Calculated properties

Task: estimate the B3LYP result for rock-salt cesium fluoride.
Answer: calculated direct gap Eg^dir 7.64 eV

Measurements on Cu3NbSe4 (P-43m) find a smallest direct gap of 2.45 eV (powder, optical absorption).
Q: What does CAM-B3LYP give for sulvanite Cu3NbSe4 [P-43m] (on the r2SCAN structure)?
A: The calculated direct gap Eg^dir is 5.40 eV.

As measured, AgGaTe2 (I-42d) has a band gap of 1.32 eV.
Task: estimate the PBE+D3 result for chalcopyrite silver gallium telluride.
Answer: calculated direct gap Eg^dir 0.33 eV

Task: estimate the HISS result for triclinic NbBr₅ (niobium pentabromide) [P1̄] (on the r2SCAN+rVV10 structure).
Answer: calculated direct gap Eg^dir 2.88 eV

When V2O5 (Pmmn) is measured, the smallest direct gap is 2.3 eV (powder, diffuse reflectance).
Task: estimate the HSE06+D3 result for α-V2O5 [Pmmn].
Answer: calculated direct gap Eg^dir 3.87 eV

Q: What does HISS give for monoclinic Bi₂CdS₄ [C2/m] (on the r2SCAN+rVV10 structure)?
A: The calculated direct gap Eg^dir is 2.42 eV.

Task: estimate the HSE06 result for Sr2YbNbO6 [P21/c].
Answer: calculated direct gap Eg^dir 4.94 eV

Experimentally, BaO (Fm-3m) has a smallest direct gap of 3.98 eV (NaCl type, single crystal, 2 K, direct gap at X point).
Task: estimate the PBEsol-1/2 result for rock-salt barium monoxide [Fm3̄m] (on the r2SCAN structure).
Answer: calculated direct gap Eg^dir 4.34 eV

Q: What does HSE06+D3 give for pyrochlore KOs₂O₆?
A: The calculated direct gap Eg^dir is 0.48 eV.

Task: estimate the PBE0 result for trigonal SrCd₂Sb₂ [P3̄m1].
Answer: calculated direct gap Eg^dir 1.18 eV

As measured, BiOI (P4/nmm) has a smallest direct gap of 1.94 eV (298 K, optical absorption).
Task: estimate the G0W0@r2SCAN, plus r2SCAN's shift by spin-orbit coupling result for tetragonal bismuthyl iodide [P4/nmm] (on the r2SCAN+rVV10 structure).
Answer: calculated direct gap Eg^dir 2.42 eV

When InAs (F-43m) is measured, the band gap is 0.36 eV (sphalerite, at Γ).
Q: What does PBE0 give for cubic indium(III) arsenide [F4̄3m]?
A: The calculated direct gap Eg^dir is 0.90 eV.

When Tl2CdSnSe4 (I-42m) is measured, the band gap is 1.32 eV (300 K, optical absorption).
Task: estimate the revPBE+D3 result for tetragonal Tl₂CdSnSe₄ [I4̄2m].
Answer: calculated direct gap Eg^dir 0.56 eV

Measurements on LiBaF3 (Pm-3m) find an optical gap of 10.08 eV (single crystal, VUV absorption edge).
Q: What does HSE06 give for cubic LiBaF₃ (lithium barium fluoride) [Pm3̄m]?
A: The calculated direct gap Eg^dir is 8.73 eV.

In experiments on Na2In2GeSe6 (Cc), the band gap is 2.47 eV (powder, UV-vis-NIR diffuse reflectance).
Task: estimate the PBEsol result for monoclinic Na₂In₂GeSe₆ [Cc].
Answer: calculated direct gap Eg^dir 1.36 eV

When ZnGa2Se4 (I-4) is measured, the band gap is 2.2 eV (defect chalcopyrite, 298 K, approximate).
Task: estimate the G0W0@r2SCAN, plus r2SCAN's shift by spin-orbit coupling result for defect chalcopyrite ZnGa2Se4 [I-4] (on the r2SCAN structure).
Answer: calculated direct gap Eg^dir 2.77 eV

Task: estimate the r2SCAN+D3 result for Li2MoO4 [R-3].
Answer: calculated direct gap Eg^dir 4.87 eV

Task: estimate the LDA result for Ca10Ge16B6O51 [Pba2].
Answer: calculated direct gap Eg^dir 3.35 eV

Task: estimate the B3LYP result for beryllonite (sodium beryllium phosphate).
Answer: calculated direct gap Eg^dir 7.76 eV

In the lab, As2O3 (P21/c) shows a band gap of 4.0 eV (monoclinic).
Task: estimate the HSE06 result for claudetite I (diarsenic trioxide).
Answer: calculated direct gap Eg^dir 5.62 eV

Experimentally, CdCr2Se4 (Fd-3m) has a band gap of 1.16 eV (20 K).
Task: estimate the OFR2 result for spinel cadmium chromium selenide [Fd3̄m].
Answer: calculated direct gap Eg^dir 0.68 eV

Task: estimate the BLYP result for Mn2SiO4 [Pnma].
Answer: calculated direct gap Eg^dir 1.36 eV

Task: estimate the HSE06, corrected for spin-orbit coupling result for monoclinic OsGe₂ (osmium digermanide) [C2/m].
Answer: calculated direct gap Eg^dir 0.81 eV

Q: What does LC-ωPBE give for orthorhombic Ba₃ThSe₇ [Imm2] (on the r2SCAN+rVV10 structure)?
A: The calculated direct gap Eg^dir is 6.60 eV.

Q: What does rev-vdW-DF2 give for LiV3O8 [P21/m]?
A: The calculated direct gap Eg^dir is 1.88 eV.

When Ti3O5(OH)2 (layered trititanate, C2/m) is measured, the band gap is 3.65 eV (nanostructure, UV-vis diffuse reflectance).
Task: estimate the B3LYP result for monoclinic Ti₃O₅(OH)₂ (trititanic acid) [C2/m].
Answer: calculated direct gap Eg^dir 5.13 eV

Experimentally, InSb2Se4Br (C2/m) has a band gap of 1.35 eV (UV-vis diffuse reflectance).
Q: What does HISS give for InSb2Se4Br [C2/m] (on the r2SCAN+rVV10 structure)?
A: The calculated direct gap Eg^dir is 1.93 eV.

Experimentally, Fe2GeO4 (Fd-3m) has an optical gap of 2.3 eV (spinel, single crystal, approximate, optical absorption edge).
Task: estimate the r2SCANh result for Fe2GeO4 [Fd-3m] (on the r2SCAN+U structure).
Answer: calculated direct gap Eg^dir 1.58 eV

Measurements on KTaO3 (Pm-3m) find a smallest direct gap of 4.15 eV (295 K, spectroscopic ellipsometry).
Q: What does revPBE give for perovskite potassium tantalum oxide?
A: The calculated direct gap Eg^dir is 2.78 eV.

As measured, La2O3 (C-form, Ia-3) has an optical gap of 5.6 eV (film, onset of strong absorption, UV absorption edge).
Q: What does HSE06 give for cubic lanthanum(III) oxide [Ia3̄]?
A: The calculated direct gap Eg^dir is 5.12 eV.

Task: estimate the CAM-B3LYP result for orthorhombic BaAg₂SnS₄ [I222] (on the r2SCAN structure).
Answer: calculated direct gap Eg^dir 4.62 eV

Q: What does G0W0@r2SCAN, plus r2SCAN's shift by spin-orbit coupling give for orthorhombic Bi₂I₄O₁₃ [P2₁2₁2₁] (on the r2SCAN structure)?
A: The calculated direct gap Eg^dir is 4.65 eV.